{"formula": "calcium manganese boride (CaMn₂B₂)", "sg": "No. 139", "xc": "r2SCAN", "magnetization M [μB/atom]": 0.79}
{"formula": "lead metavanadate (PbV₂O₆)", "sg": "No. 12", "xc": "r2SCAN", "ΔH_f [eV atom⁻¹]": -2.28, "experiment": "PbV2O6 (Pnma): formation enthalpy = -1842 kJ/mol (room-temperature solution calorimetry)"}
{"formula": "calcium copper phosphide (CaCuP)", "sg": "No. 194", "xc": "HSE06", "calculated bandgap energy [eV]": 0.59, "experiment": "CaCuP (hexagonal, planar Cu-P sheets, P63/mmc): optical gap = 2.5 eV (film, optical transmission and reflection)"}
{"formula": "CrMoO4", "sg": "Cmmm", "xc": "HSE06", "magnetization M [μB/atom]": 0.00}
{"formula": "AuOBr", "sg": "P21/c", "xc": "r2SCAN+D4", "volume per atom [Å^3/atom]": 20.6}
{"formula": "lead aluminum tin bromide (PbAlSnBr₇)", "sg": "No. 143", "xc": "optB86b-vdW", "ΔH_f [eV atom⁻¹]": -0.90}
{"formula": "K2MnO4", "sg": "Cmcm", "xc": "r2SCAN+U", "calculated bandgap energy [eV]": 0.44}
{"formula": "intermetallic Rh₂CuGa", "sg": "No. 225", "xc": "r2SCAN", "mass density [g/cm^3]": 10.77, "E_coh per atom [eV atom⁻¹]": 4.81, "DOS at E_F [per eV per atom]": 0.80}
{"formula": "CaCd₂AsP", "sg": "No. 156", "xc": "HSEsol", "ΔH_f [eV atom⁻¹]": -0.68}
{"formula": "CsRb2P", "sg": "Fm-3m", "xc": "r2SCAN", "mass density [g/cm^3]": 3.74, "energy above the lowest-energy combination of other phases [meV/atom]": 26, "E_coh per atom [eV atom⁻¹]": 1.66}
{"formula": "NaCuF3", "sg": "Pnma", "xc": "r2SCAN", "magnetization M [μB/atom]": 0.00}
{"formula": "iron nickel boride (Fe₂NiB)", "sg": "No. 62", "xc": "r2SCAN", "ΔH_f [eV atom⁻¹]": -0.15}
{"formula": "BPSe₃", "sg": "No. 198", "xc": "r2SCAN", "ΔH_f [eV atom⁻¹]": -0.14}
{"formula": "CoMnO(AsO₄)", "sg": "No. 15", "xc": "r2SCAN", "magnetization M [μB/atom]": 0.00}
{"formula": "NaSbTeO₆", "sg": "No. 4", "xc": "r2SCAN", "magnetization M [μB/atom]": 0.00}
{"formula": "lithium titanium chloride (LiTiCl₃)", "sg": "No. 70", "xc": "r2SCAN+U+rVV10", "largest atomic magnetic moment [μB]": 1.55, "saturation magnetization [T]": 0.00, "energy change from FM to the most stable non-FM ordering [meV per magnetic atom]": -25}